According to PBE, rock-salt InN [Fm-3m] has a density of electronic states g(E) within roughly 0.2 eV on either side of the Fermi level of 0.025 states/eV per atom, a G_VRH of 94.84 GPa, a VRH Young's modulus of 236.5 GPa, an energy relative to wurtzite of 217.2 meV/atom, a Poisson's ratio (Hill) of 0.247 and a polycrystalline longitudinal sound velocity of 5.907 km/s. According to PET-OMAD-S+D3(BJ) (machine-learned potential), ordered GaSe0.5S0.5 [P-6m2, no. 187] has a minimum optical phonon frequency ω_min at the Γ point (imaginary modes negative) of 24.83 1/cm. Experimentally, SiC (P63mc) has a volume of 10.36 Å³/atom (6-layer polytype, diffraction). At the Vashishta (force field) level, 6H-SiC [P63mc, no. 186] shows a cell volume per atom of 10.3 Å³/atom. According to PBE, GeHfO3 [Amm2] has a directional harmonic mean hole mass ⟨1/mh*⟩⁻¹ of 0.845 m₀. At the PBE level, HfZrN2 [P2/m] shows a cell volume per atom of 11.9 Å³/atom. At the r²SCAN level, Ag2PdO2 [Immm] (at 4 GPa) shows a minimum optical phonon frequency ω_min at the Γ point (imaginary modes negative) of 36.63 1/cm. According to PBEsol, SrAl2ZrO6 [P4/mmm, no. 123] has a cell volume per atom of 10.0 Å³/atom. At the PBEsol level, Ta2WCN2 [Amm2, no. 38] (+1.6% biaxial strain in the (100) plane) shows an a-axis length of 2.839 Å, a b of 8.924 Å, a length of lattice vector c of 5.140 Å, a density of 14.94 g/cm3, an average nearest-neighbor distance ⟨dNN⟩ of 2.214 Å and a shortest bond length from N to its first coordination sphere of 2.220 Å. According to PBE, RuVIr2Si8 [P2/m, no. 10] (at 2.5 GPa) has an a-axis length of 7.612 Å, a b of 3.847 Å, a length of lattice vector c of 7.593 Å, a density of 7.105 g/cm3, an average nearest-neighbor distance ⟨dNN⟩ of 2.469 Å and a mean bond length between the V site and its 8 nearest neighbours of 2.508 Å. Experimentally, As2O3 (Fd-3m) has a band gap of 4.0 eV (senarmontite type). At the HSE06@PBE level, arsenolite (As2O3) shows a theoretical electronic band gap of 5.37 eV. At the PET-OMat-S (machine-learned potential) level, TiCo2Hg [Fm-3m, no. 225] (on the lattice of TiCo2Sn) (remark: without LO-TO splitting) shows an ω_max(Γ) of 203 1/cm. Experimentally, MgGeN2 (Pna21) has a band gap of 4.28 eV (film, optical transmittance). According to PBEsol, wurtzite-derived MgGeN2 (+0.75% biaxial strain in the (001) plane) has a theoretical min. direct gap of 2.637 eV. In experiments on Ge (Fd-3m), the microindentation hardness is 7.644 GPa, the longitudinal speed of sound is 5.41 km/s and the Debye temperature is 375 K (single crystal, from elastic constants, measured elastic constants). In experiments on Ge (cubic, Fd-3m), the transverse speed of sound is 3.2 km/s. In experiments on Ge (diamond, Fd-3m), the Poisson's ratio is 0.26 (300 K). At the GFN1-xTB (tight binding) level, lonsdaleite Ge shows an elastic stiffness c44 of 26.69 GPa, a Poisson's ratio (Hill) of 0.320, an empirically predicted hardness HV of 4.326 GPa, a polycrystalline longitudinal sound velocity of 4.669 km/s, a polycrystalline shear wave velocity of 2.405 km/s and a θD from the mean sound velocity of 276.6 K. According to PBEsol, CdHgZnS3 [P3m1, no. 156] (remark: without LO-TO splitting) has an ω_max(Γ) of 323 1/cm. At the PBEsol level, Pb2TiSnO6 [P4/mmm] (P4/mmm order with 33% unlike pairs) shows an E − E(Fm-3m ordering) of 11.30 meV/atom. According to rSCAN, SnMoS4 [P3m1, no. 156] has a theoretical electronic band gap of 0.00 eV.